Calculated properties

CuCo2Ge2 (P2/c), Si incorporated on the Ge sublattice (9-fold site), 1 in 12
functional: r²SCAN
lattice constant a: 3.831 Å
lattice constant b: 6.601 Å
lattice constant c: 4.943 Å
mean distance from the doped site to its 9 nearest neighbours: 2.468 Å
change in volume per atom: -0.640 %

full-Heusler MnCu2In
functional: r²SCAN
lattice constant a: 6.168 Å
density: 8.401 g/cm³
mean distance to the nearest neighbour: 2.671 Å
shortest distance between two atoms: 2.671 Å
expt.: a = 6.186 Å (L2_1 (Heusler)), density 8.24 g/cm³ (Heusler)

Fe5Al (C2/m)
functional: r²SCAN
lattice constant a: 4.006 Å
lattice constant b: 11.98 Å
lattice constant c: 3.005 Å

B2 CoSi
functional: GGA-PBEsol
lattice constant a: 2.752 Å

HAlSO5 (C2/c)
functional: GGA-PBEsol
lattice constant a: 7.139 Å
lattice constant b: 7.063 Å
lattice constant c: 7.025 Å
expt.: a = 7.111, b = 7.031, c = 7.009 Å (single crystal, single-crystal X-ray diffraction, on the paper's own axes)

Hf2Mo4CN5 (C2)
functional: r²SCAN
lattice constant a: 8.798 Å
lattice constant b: 5.088 Å
lattice constant c: 6.441 Å

Pt3Au (Pmmm)
functional: r²SCAN
lattice constant a: 2.815 Å
lattice constant b: 3.999 Å
lattice constant c: 5.618 Å

BaSr (P63/mmc), La substituting for Ba, 1 in 18
functional: r²SCAN
lattice constant a: 4.372 Å
lattice constant c: 14.40 Å
mean distance from the doped site to its 12 nearest neighbours: 4.291 Å
change in volume per atom: -1.720 %

K4Cu8Nb4TeSe15 (Cm)
functional: HSE
lattice constant a: 11.50 Å
lattice constant b: 15.63 Å
lattice constant c: 10.19 Å

Cr2GaN (P63/mmc), Ni incorporated on the Cr sublattice, 1 in 16
functional: GGA-PBEsol
remark: doubtful
lattice constant a: 2.868 Å
lattice constant c: 12.18 Å
mean distance from the doped site to its 3 nearest neighbours: 2.050 Å
change in volume per atom: 0.560 %

hexagonal ZnSe
functional: HSE
lattice constant a: 4.027 Å
lattice constant c: 6.604 Å
expt.: a = 3.98, c = 6.53 Å (wurtzite)

TaIrSi (Pnma)
functional: r²SCAN
lattice constant a: 6.400 Å
lattice constant b: 3.780 Å
lattice constant c: 7.276 Å
expt.: a = 6.381, b = 3.787, c = 7.268 Å (diffraction, on the paper's own axes)